Task: estimate the PBE result for rhombohedral Ni3 S1 Se1 (#146).
Answer: enthalpy of formation -0.32 eV per atom

Task: estimate the r2SCAN result for monoclinic K3 O3 Tl1 (#14).
Answer: enthalpy of formation -1.21 eV per atom

Task: estimate the r2SCAN result for Li4WO5 (P-1).
Answer: enthalpy of formation -2.39 eV per atom

Q: What does r2SCAN+rVV10 give for cubic Cr1 F3 (#214)?
A: The enthalpy of formation is -3.00 eV per atom.
As measured, Cr1 F3 (hexagonal, R-3c) has a formation enthalpy of -1159 kJ/mol (298 K).

Task: estimate the r2SCAN result for SrAu2Ge2 (P4/nmm).
Answer: enthalpy of formation -0.51 eV per atom

Task: estimate the PBE result for rhombohedral Co1 O3 Sn1 (#148).
Answer: enthalpy of formation -1.15 eV per atom

Q: What does vdW-DF3-opt2 give for rhombohedral LaOF?
A: The enthalpy of formation is -4.04 eV per atom.
In the lab, it shows a formation enthalpy of -1211 kJ/mol (powder, 298 K, oxide melt drop solution calorimetry).

Q: What does PBE give for Tl2HfCl6 (I4/m)?
A: The enthalpy of formation is -1.58 eV per atom.